Computed values

rhombohedral CsGeBr3 in R3m
functional: r2SCAN, of the electrons alone, at long wavelengths
birefringence: 0.024
refractive index: 2.274

ThBiPo in P4/nmm
functional: DFT (PBEsol)
logarithmic mean energy of the phonons that couple: 8.9 meV
product of λ and the phonons' mean square energy: 28 meV²

intermetallic AuGaSn in P2_13, no. 198
functional: r2SCAN+rVV10
computed band gap: 0.0 eV

SnBrCl in P3m1
functional: r2SCAN meta-GGA
volume: 34 Å³ per atom

NaReN2 (sodium rhenium nitride) in P-6m2, no. 187
functional: HSE06 hybrid DFT
computed least direct gap: 2.64 eV

zinc-blende MgTe
functional: HSE06 hybrid DFT
computed band gap: 3.3 eV
expt.: band gap = 3.5 eV (quoted in the Experimental column of Table 1)

SrGa2Si2 (strontium gallium silicide) in I4/mmm, no. 139
functional: r2SCAN meta-GGA
energy of formation: -0.3 eV per atom

PdSeSi in Pca2_1, no. 29
functional: HSE06 hybrid DFT
computed band gap: 0.4 eV

GeTe6Ti in C2/m, no. 12
functional: HSE06 hybrid DFT
computed band gap: 0.6 eV

HSi2 in R-3m, no. 166
functional: a calculation of effective masses (r2SCAN on HSE06+D3's structure, without spin-orbit coupling)
mean hole mass: 0.61 mₑ
density-of-states mass of the electrons: 2.04 mₑ
electron mass in the lightest direction: 0.23 mₑ
electron mass in the heaviest direction: 1.66 mₑ
electrons' distance to the next band at their edge: 0.94 eV
density-of-states mass of the holes: 1.62 mₑ

KBaVO4 in Pnma
functional: HSE06 hybrid DFT
computed least direct gap: 5.65 eV

CsRbSe (cesium rubidium selenide) in P4/nmm, no. 129
functional: DFT (PBEsol)
net moment: 0.0 μB per atom

cristobalite-like GeSe2 in I-42d, no. 122
functional: r2SCAN+rVV10 with independent particles and r2SCAN+rVV10's gap, where absorption reaches 1 per μm
remark: by direct transitions alone, 0.54 eV above the indirect gap
photon energy at which absorption reaches 1 per μm: 2.34 eV

Cd2Cl3I3Pb in R3, no. 146
functional: r2SCAN+rVV10
volume: 35 Å³ per atom

V3RhH (vanadium rhodium hydride) in Ama2, no. 40
functional: r2SCAN+rVV10
computed band gap: 0.0 eV

TlLuTe2 (thallium lutetium telluride) in R-3m, no. 166
functional: r2SCAN+rVV10
energy of formation: -1.2 eV per atom

CaCuN (calcium copper nitride) in P4/mmm, no. 123
functional: r2SCAN meta-GGA
volume: 15 Å³ per atom

CO3Ra in R3m, no. 160
functional: r2SCAN meta-GGA
remark: without LO-TO splitting
top optical phonon: 1408 cm⁻¹

Li6BeSi2 in P-6m2
functional: r2SCAN meta-GGA
computed band gap: 0.0 eV

scheelite-type IO4Rb
functional: r2SCAN meta-GGA
volume: 19 Å³ per atom
expt.: volume = 19.04 Å³/atom (diffraction)

intermetallic In2Sn17 in P1, no. 1
functional: r2SCAN+rVV10
energy of formation: 0.1 eV per atom

Y3SnN (yttrium tin nitride) in Pm-3m, no. 221
functional: r2SCAN meta-GGA
energy of formation: -1.2 eV per atom

intermetallic TiReTc2 in Fm-3m, no. 225
functional: PBEsol with the coupling to phonons, with spin-orbit coupling
Sommerfeld coefficient γ, with spin-orbit coupling: 12.28 mJ/(mol K²)

LiPb2Br5 (lithium lead bromide) in C2/c, no. 15
functional: r2SCAN meta-GGA
electronic permittivity by r2SCAN: 5.21